Computed values

orthorhombic SnSiGe₂ [Pmm2] by PBE -> V/N 26.0 A^3/atom
monoclinic titanium orthosilicate [P2], under biaxial strain of -0.5% in the (001) plane by rigid-ion Morse (force field) -> V/N 15.4 A^3/atom
Sn2GeSi [Pmm2], +1.5% biaxial strain in the (001) plane by PBEsol -> V/N 28.0 A^3/atom
BaSrZr2O6 [P4/mmm], -0.8% biaxial strain in the (110) plane by MACE-MPA-0+D3(BJ) (machine-learned potential) -> V/N 14.7 A^3/atom
zinc-blende aluminum phosphide, under biaxial strain of +2.4% in the (110) plane by LDA -> V/N 20.8 A^3/atom
monoclinic SnCdSi₂O₆ [C2/c] by r2SCAN -> V/N 12.9 A^3/atom
TiTaWCo9 [P4mm] by PBEsol -> V/N 11.2 A^3/atom
orthorhombic WNb [Cmmm] by PBEsol -> V/N 16.4 A^3/atom
hexagonal CoVSi [P-62m] by PBEsol -> V/N 11.7 A^3/atom [experiment: CoVSi (Pnma): volume 12.23 Å³/atom (293 K, diffraction)]
tetragonal Ga₂Sc₂Mg [P4/mbm], under biaxial strain of +0.5% in the (001) plane by r2SCAN -> V/N 20.0 A^3/atom [experiment: unstrained Ga2Sc2Mg (P4/mbm): volume 20.07 Å³/atom (293 K, diffraction)]
Ti2Ta2Ru5Al [Amm2], -2% uniaxial strain along [001] by MACE-MPA-0 (machine-learned potential) -> V/N 14.8 A^3/atom
tetragonal Ti₃CaSr₂O₉ [P4/mmm] by PET-MAD-S 1.6 (machine-learned potential) -> V/N 11.7 A^3/atom
LiCuO4 [Amm2] by PBE -> V/N 9.7 A^3/atom
orthorhombic Al₃Ga₂N₄As [Imm2] by MACE-MPA-0 (machine-learned potential) -> V/N 13.1 A^3/atom
Nb3TiO8 [C2/m], -4.5% biaxial strain in the (001) plane by MACE-MPA-0 (machine-learned potential) -> V/N 11.4 A^3/atom
NaBaTiBiO6 [F-43m], +1% uniaxial strain along [001] by PET-OMAD-S (machine-learned potential) -> V/N 13.3 A^3/atom
monoclinic AlGaSe₃ [C2/m] by PBE -> V/N 23.1 A^3/atom
FeB-type TiSi [Pnma], +2% uniaxial strain along [100] by PBE -> V/N 15.1 A^3/atom
orthorhombic SnGeSe₂ [Pmc2₁] by rev-vdW-DF2 -> V/N 25.3 A^3/atom
Ti2BiAlO6 [P4/mmm], at 2.5 GPa by MACE-MPA-0 (machine-learned potential) -> V/N 12.2 A^3/atom
monoclinic Ge₂BiSbTe₅ [Cm], under biaxial strain of -1.5% in the (001) plane by PET-MAD-S 1.6 (machine-learned potential) -> V/N 32.0 A^3/atom
rock-salt indium arsenide by PBE -> V/N 24.0 A^3/atom [experiment: InAs (F-43m): volume 27.79 Å³/atom (diffraction)]
hexagonal RhW [P-6m2] by SevenNet-0 (machine-learned potential) -> V/N 15.3 A^3/atom
W4S3Se2Te3 [Pm] by rev-vdW-DF2 -> V/N 22.8 A^3/atom
Sn3GeSi2N8 [Pm] by PBE+D3(BJ) -> V/N 13.9 A^3/atom
InAlSb2 [P3m1], +1% biaxial strain in the (0001) plane by PBEsol -> V/N 32.3 A^3/atom
tetragonal lanthanum oxyfluoride [P4/nmm] by PBEsol -> V/N 13.8 A^3/atom [experiment: LaOF (R-3m): volume 15.96 Å³/atom (diffraction)]
eta-Hf3N2 [R-3m] by PET-MAD-S 1.6 (machine-learned potential) -> V/N 13.8 A^3/atom
Ge2Sn [P3m1] by PBE -> V/N 27.9 A^3/atom
Ba2MnGe3 [Fddd] by PBE -> V/N 28.0 A^3/atom
Ta2CAl [R-3m] by r2SCAN -> V/N 14.6 A^3/atom
L12 Ir₃Nb, 7.5 GPa by PBE -> V/N 14.8 A^3/atom [experiment: Ir3Nb (Pm-3m) at ambient pressure: volume 14.75 Å³/atom (diffraction)]